DFT results

Ti5Zn2Ga5 (No. 12), Ta replacing Ti (next to 6 Ga, 2 Ti and 4 Zn), 20% Ta / AM05 / electronic DOS in a window of about ±0.4 eV centered on the Fermi energy 0.568 states/eV per atom
Ca2Rh4InSb3 (No. 21), Ge replacing Sb (5-fold site), 1 in 9 / r2SCAN / lattice parameter a 6.149 Å / cell length b 6.147 Å / cell length c 10.97 Å / average bond length at the dopant site (5 nearest neighbors) 2.480 Å / relative change in mean atomic volume -1.328 %
B20 PtAl (No. 198), vanadium replacing Al, 1 in 32 / r2SCAN / substitution energy E_sub 1.67 eV
TaIr2Cu (No. 139) / r2SCAN / lattice parameter a 4.011 Å / cell length c 7.185 Å
HfZr3Ir4Sb4 (P-42m) / LAK (remark: doubtful: it includes the strain energy of another functional's geometry) / heat of formation -0.82 eV atom⁻¹
Mg3Gd (No. 225), (110) surface plane, 7.7 Å film / PBEsol (remark: not the ground state) / specific surface energy 0.95 J m-2
Ba3Pd3Cu, thin (001)-oriented layer, about 15 Å thick (on the ordered crystal's own axes) / HSEsol+SOC / vacuum work function 2.48 eV
FeCoNi3 (No. 8) / r²SCAN+rVV10 / heat of formation -0.06 eV atom⁻¹
Fe2Ir (No. 12) / MACE-MPA-0 (machine-learned potential) (remark: without LO-TO splitting) / highest phonon wavenumber at q = 0 (without LO–TO splitting) 248 1/cm
Cd2Al8Sb2AsP5Se2 (No. 6) / PET-OMAD-S (machine-learned potential) / polycrystalline transverse sound velocity 2.838 km/s / Debye temperature from elastic wave velocities 329.5 K
PtAu2Cu3 (C2/m), neutral Cu-on-Pt antisite, 36-atom cell / r2SCAN / mean outward NN displacement Δr around the defect -0.036 Å / largest displacement of a host atom 0.051 Å
Fr2HgF6 (No. 225), neutral Fr vacancy, 36-atom cell, from the pure elements / PET-MAD-S 1.6 (machine-learned potential) / defect formation enthalpy ΔHf 7.60 eV
La12InSn3 (No. 123), Ga replacing Sn (site 1 of 2), 1 in 6 / r2SCAN / electronic DOS in a window of about ±0.4 eV centered on the Fermi energy 1.148 states/eV per atom
Al3B5N5P3 (No. 8), neutral B vacancy (site 1 of 5), 32-atom cell, from the pure elements / r²SCAN+D3(BJ) (remark: doubtful: the cell, or its vacuum, may be too small for this result) / defect formation enthalpy ΔHf 4.01 eV
double perovskite Ca2FeReO6 / LDA (remark: doubtful) / electronic DOS in a window of about ±0.4 eV centered on the Fermi energy 0.430 states/eV per atom / near-EF spin polarization -62.11 % / maximum site-projected spin moment 3.491 μB [observed: ordered moment 4 μB (for Fe, give or take 0.2, in one of two coexisting monoclinic phases, at 2 K, by neutron diffraction, on a powder)]
CaAg2Ga (No. 62), (100) surface plane, 3.9 Å film / r2SCAN / specific surface energy 0.92 J m-2
Ni3Ge2 (No. 166), (0001) surface plane, 12.2 Å film / LDA (remark: doubtful: it includes the strain energy of another functional's geometry) / specific surface energy 1.88 J m-2
Pb2CoWO6 (No. 12), Nb replacing W, 1 in 4 / EV93 (remark: not the ground state) / total magnetic moment per cell 13 μB / maximum site-projected spin moment 2.746 μB
Au2Ag7 (No. 162) / MACE-MPA-0 (machine-learned potential) / atomic volume 18.0 Å³/atom
PtNi2CuAl4 (No. 47), neutral Cu on the Ni site (site 2 of 2), 32-atom cell, from the pure elements / r2SCAN / defect formation enthalpy ΔHf 0.90 eV
SrCa3Zn2 (No. 99) / r2SCAN / atomic volume 32.0 Å³/atom
Sr2AuIn6 (No. 164), Sn replacing In, 1 in 36 / r2SCAN / electronic DOS in a window of about ±0.4 eV centered on the Fermi energy 0.468 states/eV per atom
CdI2-type SiS2, Br replacing S, 1 in 36 / r²SCAN+D3(BJ) / lattice parameter a 3.286 Å / cell length c 5.879 Å / average bond length at the dopant site (3 nearest neighbors) 2.619 Å / relative change in mean atomic volume 1.209 %
Ag4In4Te3Se5 (No. 1) / PET-OMat-S (machine-learned potential) / polycrystalline transverse sound velocity 1.542 km/s / Debye temperature from elastic wave velocities 164.0 K